1. PdSrBr6 in R-3m, rhombohedral: PBEsol frequency of the lowest Γ-point optical mode (negative values denote imaginary frequencies) -44.99 1/cm
2. BiSnAg4 in F-43m, cubic: PET-MAD-S 1.6 (machine-learned potential) E_form 0.1 eV per atom
3. Ga2TaBiO8 in Cmmm, on the lattice of Ga2TaSbO8: HSE06 calculated energy gap 2.2 eV
4. Rh3Ti2Mg in P4/mmm, tetragonal: r2SCAN DOS near EF (about ±0.2 eV) 0.693 states/eV per atom, Drude plasma energy ħω_p averaged over directions 3.501 eV, unscreened plasma energy in the basal plane 4.037 eV, Drude plasma energy ħω_p along the c axis 2.040 eV, direction-averaged ρλ 14.73 10⁻¹⁶ Ω m², basal-plane ρλ 10.99 10⁻¹⁶ Ω m²
5. Sc4S in R-3m, rhombohedral: r²SCAN+D3(BJ) average volume per atom 22 Å³/atom
6. LaLiSe2 in P-3m1, trigonal: PET-OMAD-S (machine-learned potential) average volume per atom 25 Å³/atom
7. Zn4MgS3Se2 in R3m, rhombohedral: PET-OMAD-S (machine-learned potential) (remark: without LO-TO splitting) maximum zone-center phonon frequency (no LO-TO splitting) 382 1/cm
8. GaAuYMg in F-43m, cubic: r2SCAN (remark: doubtful) DOS near EF (about ±0.2 eV) 0.317 states/eV per atom, average Fermi velocity 8.886 10⁵ m/s
9. Au2Sb in Fm-3m, cubic: OFR2 DOS near EF (about ±0.2 eV) 0.345 states/eV per atom, average Fermi velocity 8.609 10⁵ m/s
10. AlGaScN3 in P3m1, trigonal, -0.75% (0001) biaxial strain: vdW-DF-C09 average volume per atom 10 Å³/atom
11. Al2CuPd in P4/mmm, tetragonal: r2SCAN E_form -0.6 eV per atom
12. HfZrMoRh in P4mm, at 3 GPa: PBEsol frequency of the lowest Γ-point optical mode (negative values denote imaginary frequencies) 97.97 1/cm
13. Tl2Y2SSe3 in P3m1, trigonal: vdW-DF (remark: doubtful: it includes the strain energy of another functional's geometry) E_form -1.6 eV per atom
14. SrRa3S4 in Cmmm, orthorhombic: PBEsol frequency of the lowest Γ-point optical mode (negative values denote imaginary frequencies) 47.94 1/cm, mean clamped-ion dielectric constant 4.893, mean long-wavelength refractive index 2.212
15. BSi2P in I-42d, tetragonal: HLE17 (remark: doubtful) CBM effective mass 0.37 m_e
16. SiO2 in C2221, orthorhombic: MACE-MPA-0 (machine-learned potential) average volume per atom 16 Å³/atom; vs observed: volume = 15.08 Å³/atom (diffraction)
17. SnW2S3Se3 in Cm, monoclinic, +1.6% (001) biaxial strain: rVV10 (remark: doubtful: the gap is so narrow that the bands may be crossed or inverted) calculated smallest valence-to-conduction band gap at the same k-point 0.107 eV
18. TlRb4Br5 in I4, tetragonal: HSE06 B0 13 GPa
19. Pt2Mn in Immm, orthorhombic: r²SCAN+rVV10 (remark: not the ground state) average volume per atom 15 Å³/atom
20. ordered BeTe0.75Se0.25 in Amm2, orthorhombic, +2% (010) biaxial strain: PBEsol calculated energy gap 1.6 eV
21. In4NP3 in P3m1, trigonal: r2SCAN frequency of the lowest Γ-point optical mode (negative values denote imaginary frequencies) 43.12 1/cm
22. Ba2Cs2AsSb in P4mm, tetragonal: HSE06 calculated energy gap 1.5 eV
23. SrSiAs2 in I-42d, tetragonal: r2SCAN CBM effective mass 0.39 m_e
24. NaRbO in F-43m, cubic: vdW-DF-cx E_form -1.2 eV per atom